DFT results

Li2TaNbO6 (#146), +1.6% isotropic strain within the (0001) plane | r2SCAN | volume: 10.8 Å³ per atom
SnPSe3 (#14), uniaxial strain ε = -3% along [100] | HSEsol | calculated band gap: 1.91 eV; vs measured: unstrained SnPSe3 (P21/c): band gap = 1.73 eV (single crystal)
Sc3AlN4 (P4/mmm) | SevenNet-0 (machine-learned potential) | formation energy: -1.71 eV per atom
B1 lanthanum monophosphide | r²SCAN+D3(BJ) | volume: 27.5 Å³ per atom; vs measured: volume = 27.18 Å³/atom (diffraction)
MgCdZn2O4 (#44) | PBE+D3 (remark: doubtful: the cells may differ in a second way, such as a distortion that only some of them made, so their differences needn't come from the stated change) | formation energy: -1.68 eV per atom
PtPdTe2Se2 (#6), uniaxial strain ε = +1.2% along [010] | PBEsol | longest distance from Pd to its first shell of neighbours: 2.671 Å | mean transverse strain: -0.432 %
GaInPSb (#25) | PBEsol | density: 5.216 g/cm³ | mean distance to the nearest neighbour: 2.519 Å | lattice constant a: 4.186 Å | lattice constant b: 4.252 Å | lattice constant c: 6.033 Å | mean distance from the In site to its 4 nearest neighbours: 2.665 Å
WTa6 (#69) | r²SCAN+rVV10 | volume: 17.7 Å³ per atom
ordered Ga0.5Al0.5P (#156), uniaxial strain ε = -1% along [1-100] | PBE | energy relative to the unstrained cell: 0.843 meV/atom | uniaxial stress, positive in tension: -1.267 GPa
24R-carborundum | PBEsol | formation energy: -0.25 eV per atom; vs measured: SiC (β, cubic, F-43m): formation enthalpy = -65.3 kJ/mol, or -0.338 eV/atom (298 K)
Cs2PbSnBr6 (P4/mmm), +1.2% biaxial strain in the (110) plane | PET-OMat-S (machine-learned potential) | volume: 42.8 Å³ per atom
Ge3Hf3N8 (#174) | r2SCAN | calculated smallest direct gap: 1.899 eV
SiGe2P4 (#11) | PBEsol | formation energy: 0.19 eV per atom
Cs2Li3MnO4 (#72) | PBE+U | magnetic moment: 0.00 μB per atom
CdHgSTe (#123), using the GeHgSTe cell parameters | PBEsol (remark: doubtful) | mean Fermi velocity: 7.868 10⁵ m/s
sulfur(IV) oxide (#92) | PBEsol (remark: doubtful) | volume: 19.9 Å³ per atom; vs measured: SO2 (Aea2): volume = 18.45 Å³/atom (143 K, diffraction)
Rb3NbO8 (#121), -1.5% isotropic strain within the (100) plane | PBE | volume: 17.4 Å³ per atom
Hf2NbTiO8 (#111) | PBEsol (remark: doubtful: the run may have ended in a false, metastable or unconverged electronic or spin state) | magnetic moment: 0.00 μB per atom
CdZnSSe (P3m1) | vdW-DF2 | formation energy: -0.83 eV per atom
SnCdO2 (#99), using the SnMgO2 cell parameters | PBEsol | electron effective mass: 0.33 electron masses
silver metaniobate (#63), uniaxial strain ε = +1% along [001] | PBEsol | volume: 11.9 Å³ per atom; vs measured: unstrained AgNbO3 (Pbcm): volume = 12.15 Å³/atom (292 K, diffraction)
cubic perovskite lead titanium oxide, Pmmm initial structure | LDA (remark: doubtful: it includes the strain energy of another functional's geometry) | energy relative to the Pm-3m structure: 0.07 meV/atom
Hf2GeO6 (#164) | PBE | hole mass (harmonic mean over directions): 1.024 m_e
HfTa (P4/mmm) | PET-OMat-S (machine-learned potential) (remark: doubtful: it relaxed to a cell whose proportions differ from the given one's by over 8%) | formation energy: 0.19 eV per atom